First-principles data

1. chalcopyrite BeSiAs2 (space group I-42d), at 600 K: r2SCAN meta-GGA lattice thermal conductivity 49 W m-1 K-1, isotopically pure lattice thermal conductivity 49 W m-1 K-1, phonon thermal conductivity for a grain size of 100 nm 19 W m-1 K-1, phonon thermal diffusivity 24 mm²/s, constant-volume volumetric heat capacity ρc_v 2.07 MJ/(m³ K), anharmonic phonon line width in % of frequency (heat-capacity-weighted average) 0.63
2. Ba2Ag2ThSe5 (space group C2/m), at 300 K: r²SCAN+rVV10 lattice thermal conductivity 1.0 W m-1 K-1, isotopically pure lattice thermal conductivity 1.0 W m-1 K-1, phonon thermal conductivity for a grain size of 100 nm 0.80 W m-1 K-1, phonon thermal diffusivity 0.74 mm²/s, constant-volume volumetric heat capacity ρc_v 1.41 MJ/(m³ K), anharmonic phonon line width in % of frequency (heat-capacity-weighted average) 3.8
3. CdSiN2 (space group I-42d), at 300 K: r2SCAN meta-GGA lattice thermal conductivity 25 W m-1 K-1, isotopically pure lattice thermal conductivity 26 W m-1 K-1, phonon thermal conductivity for a grain size of 100 nm 8.6 W m-1 K-1, phonon thermal diffusivity 11 mm²/s, constant-volume volumetric heat capacity ρc_v 2.33 MJ/(m³ K), anharmonic phonon line width in % of frequency (heat-capacity-weighted average) 0.85
4. alpha-lithium metagallate (space group R-3m), at 300 K: r2SCAN meta-GGA lattice thermal conductivity 11 W m-1 K-1, isotopically pure lattice thermal conductivity 11 W m-1 K-1, phonon thermal conductivity for a grain size of 100 nm 8.1 W m-1 K-1, phonon thermal diffusivity 3.0 mm²/s, constant-volume volumetric heat capacity ρc_v 3.59 MJ/(m³ K), anharmonic phonon line width in % of frequency (heat-capacity-weighted average) 3.5 [observed: LiGaO2 (Pna21): thermal conductivity = 17 W/(m K) (single crystal, 295 K, 3-omega)]